compound; space group; case; theory; remark; net moment [μB/atom]; experiment
cubic Tl2InVF6; Fm-3m; -; GGA-PBE; -; 0.2; -
ZrVN2; P-3m1; -; r²SCAN; -; 0.4; -
rhombohedral PbLaFe2O6; R32; -; PBEsol+U; -; 0.9; -
inverse Heusler Mn2CoAl; F-43m; -; r2SCAN+rVV10; -; 2.0; saturation moment per atom 0.487 μB (inverse Heusler, arc-melted)
tetragonal Fe3Pt2; P4/mmm; -; WC; -; 1.8; -
cubic FeRuNi2; Fm-3m; -; LDA; "not the ground state; doubtful"; 0.3; -
ScFe2; Fd-3m; -; GGA-PBE; -; 0.9; ScFe2 (P63/mmc): net moment 0.967 μB/atom (at 4.2 K, by magnetometry)
trigonal RuCo; P3m1; -; GGA-PBEsol; -; 0.5; -
tetragonal SrPbRu2O6; I-42m; +1.6% (100) biaxial strain; GGA-PBE; -; 0.4; -
rhombohedral FeNiO3; R-3; +1% (10-10) biaxial strain; GGA-PBE; -; 0.0; -
1T-VTe2; -; [0001] axis strained uniaxially by +1%; PBE+rVV10L; -; 0.2; -
trigonal NaV6Au2O12; P-3; -; PBE+U; -; 0.4; -
orthorhombic MnFeNi2P2; Pmn2_1; -; LDA; -; 0.6; -
tetragonal K2OsCl5Br; I4mm; -1.5% (001) biaxial strain; GGA-PBE; -; 0.2; -
tetragonal CeVO4; I4_1/amd; -; r²SCAN; -; 0.2; -
orthorhombic NiSi; Cmmm; keeping the TiSi lattice; rSCAN; -; 0.0; -
trigonal CrMnSe2; P-3m1; -; GGA-PBE; not the ground state; 1.9; -
tetragonal RuWO5; I4mm; -; HSE06; -; 0.2; -
tetragonal Sr2MnTeO6; I4/m; -; GGA-PBEsol; -; 0.5; -
HfTiV2O8; C222; -1.5% biaxial strain in the (010) plane; GGA-PBEsol; -; 0.2; -
trigonal CrSeTe; P3m1; under +1.5% shear between [0001] and [11-20]; optB88-vdW; -; 0.8; -
K2NiZnF6; P4/mmm; -; r²SCAN; -; 0.0; -
orthorhombic ScAgCrO4; Imma; -; PBE+U; -; 0.3; -
tetragonal Y2MnIrPb2; P-4m2; keeping the Y2MnCoPb2 lattice; GGA-PBEsol; -; 0.6; -